Calculated properties

Crystal, Space group, System, Method, Remark, Result, experiment
tetragonal La2MgSiO6, "I4/m, tetragonal", (001) plane strained biaxially by +1.2%, DFT-HSE06, -, "theoretical direct band gap 5.186 eV; strain energy per atom 3.232 meV per atom; average in-plane normal stress (+ tensile, − compressive) 4.117 GPa", -
monoclinic PdSrO3, "C2/m, monoclinic", -, DFT-r2SCAN, without LO-TO splitting, highest-frequency Γ mode without LO–TO splitting 619 cm⁻¹, -
monoclinic copper aluminium diselenide, "Pm, monoclinic", at p = 0.5 GPa, vdW-DF2, -, volume per atom 23.7 A^3/atom, CuAlSe2 (I-42d) at ambient pressure: volume = 21.54 Å³/atom (diffraction)
monoclinic FeV2NbTi2, "C2/m, monoclinic", "under biaxial strain of -4.5% in the (100) plane, other dimensions fixed", PET-OMat-S (machine-learned potential), without LO-TO splitting, highest-frequency Γ mode without LO–TO splitting 446 cm⁻¹, -
rhombohedral Zn2Be3SeTe4, "R3m, rhombohedral", -, PET-OMAD-S (machine-learned potential), without LO-TO splitting, highest-frequency Γ mode without LO–TO splitting 517 cm⁻¹, -
rhombohedral ZnHgBe2S4, "R3m, rhombohedral", -, DFT-r2SCAN, -, theoretical direct band gap 1.492 eV, -
monoclinic AgSbTe, "C2/m, monoclinic", -, DFT-PBEsol, -, volume per atom 26.7 A^3/atom, -
Zr3GeO8, P-43m, -, SCAN, -, formation energy from the elements -3.37 eV atom⁻¹, -
rhombohedral B12AsP, "R3m, rhombohedral", -, DFT-PBEsol, -, VRH shear modulus G 180.1 GPa; VRH-averaged elastic modulus E 414.3 GPa; highest Γ-point phonon frequency of the simulation cell 1036 cm⁻¹; formation energy referenced to the R-3m phases of B6P and B6As 4.112 meV per atom; Poisson's ratio (Voigt–Reuss–Hill average) 0.150; longitudinal sound speed in the polycrystalline material 11.82 km s⁻¹, -
orthorhombic HfGeSi2O8, "Immm, orthorhombic", -, DFT-r2SCAN, -, theoretical direct band gap 3.311 eV, -
orthorhombic MoCrTi, "Imma, orthorhombic", -, DFT-HSE06, -, formation energy from the elements 0.34 eV atom⁻¹, -
trigonal Ti4HfS4Se6, "P3m1, trigonal", uniaxially strained by -1.2% along [1-100], r2SCAN+D3(BJ), without LO-TO splitting, highest-frequency Γ mode without LO–TO splitting 370 cm⁻¹, -
orthorhombic TlCsGeCl5Br, "Imm2, orthorhombic", -, rev-vdW-DF2, -, lowest zone-center optical phonon frequency (negative if imaginary) 24.90 cm⁻¹, -
rhombohedral Sn3SbO4F3, "R3, rhombohedral", -, DFT-r2SCAN, -, static relative permittivity 17.6, -
tetragonal W3Nb2Ta, "P4/mmm, tetragonal", -, DFT (LDA), -, formation energy from the elements -0.08 eV atom⁻¹, -
monoclinic Al2Ag2SSe3, "C2, monoclinic", uniaxially strained by +2.4% along [100], r2SCAN+rVV10, -, volume per atom 23.4 A^3/atom, -